| crystal | space group | method | remark | computed energy band gap [eV] | measured |
|---|---|---|---|---|---|
| inverse spinel Mg2TiO4 | Imma | HSE06 | - | 4.4 | - |
| CoAuO2 | R-3m | HSE06 | - | 1.4 | - |
| Bi4TeS5 | R3m | r²SCAN+rVV10 | without spin-orbit coupling | 0.5 | - |
| GeSbBr8 | P-1 | r²SCAN+rVV10 | - | 2.5 | - |
| aragonite CaCO3 | - | an optimally tuned hybrid | - | 8.3 | - |
| Hf7SiO16 | P1 | r²SCAN | - | 5.0 | - |
| Hg3P2I2 | R-3m, #166 | HSE06 | - | 1.9 | - |
| Na4MgWO6 | P-1, #2 | r²SCAN+rVV10 | - | 3.8 | - |
| Ni2Pd11Sn3 | P4/mmm | r²SCAN | - | 0.0 | - |
| BaIn2Ge6As2 | P63/mmc | r²SCAN | - | 0.0 | - |
| Cs3Cd2VSe6 | C2/c | HSE06 | - | 1.7 | - |
| YIF8 | I-4m2, #119 | r²SCAN+rVV10 | - | 4.4 | - |
| Sr4Sb2Te | I-42d, #122 | G0W0 with spin-orbit coupling | - | 2.2 | - |
| Zn3InSi | Amm2 | r²SCAN | - | 0.0 | - |
| LaY2PdAl3Si2 | Amm2, #38 | r²SCAN | - | 0.0 | - |
| Th2ScCPO2 | R3m, #160 | HSE06 | - | 1.1 | - |
| Pb2TiVO6 | I4mm, #107 | HSE06 | - | 3.1 | - |
| rock-salt MgS | Fm-3m | DD-RSH-CAM | - | 4.5 | - |
| Rb2Mg3GeP4 | C222, #21 | HSE06 | - | 1.6 | - |
| GaPa4Se3 | Pm-3m, #221 | HSE06 | - | 0.0 | - |
| SnMoSe5 | P3, #143 | r²SCAN+rVV10 | - | 0.3 | - |
| MoOF | Pmn21, #31 | r²SCAN+U | - | 2.9 | - |
| BaZnSnSe4 | I222, #23 | r²SCAN | - | 2.0 | BaZnSnSe4 (orthorhombic): band gap = 1.88 eV |
| Sc4V2O9 | P-3c1, #165 | HSE06 | - | 2.9 | - |
| Ge3Se4 | C2/m, #12 | r²SCAN+rVV10 | - | 0.0 | - |
| ScBe4C2N | R3m, #160 | r²SCAN | - | 0.8 | - |
| MnScO3 | Cc, #9 | HSE06 | - | 2.5 | - |
| NaAu3Sn4 | P63mc, #186 | r²SCAN | - | 0.0 | - |
| W9Se13S17 | P1, #1 | an optimally tuned hybrid with spin-orbit coupling | - | 2.2 | - |
| LiCuMnSe2 | P3m1 | HSE06 | - | 2.2 | - |
| Bi14Fe12MoO42 | C2, #5 | HSE06 | - | 2.6 | - |
| CuAlS2 | C222 | r²SCAN | - | 1.7 | CuAlS2 (I-42d): band gap = 3.49 eV (300 K, optical) |